Compound  Space group  Case  lab value  Method  Atomic volume [Å³/atom]
Pt7Cu  Fm-3m  -  volume 14.77 Å³/atom (diffraction)  PET-OMat-S (machine-learned potential)  15.2
Ta<sub>12</sub>RhAuSb<sub>2</sub>  Pmm2  under biaxial strain of -0.8% in the (001) plane  -  SevenNet-l3i5 (machine-learned potential)  18.1
beta-GaTe  -  -  GaTe (C2/m): volume 29.94 Å³/atom (diffraction)  DFT-LDA  29.2
SnCd5S3TeSe2  Cm  -  -  r²SCAN  23.2
WS2  P-6m2  +1.5% biaxial strain in the (0001) plane  unstrained WS2 (R3m): volume 17.74 Å³/atom (diffraction)  rev-vdW-DF2  19.0
TiTaCu<sub>5</sub>Pt  Pmm2  under biaxial strain of -2.4% in the (001) plane  -  r²SCAN  13.3
ZrCo<sub>2</sub>NiSi<sub>5</sub>  P3m1  -  -  GFN1-xTB (tight binding)  15.4
Cd<sub>2</sub>InSbO<sub>6</sub>  R3  -  -  HSE  12.6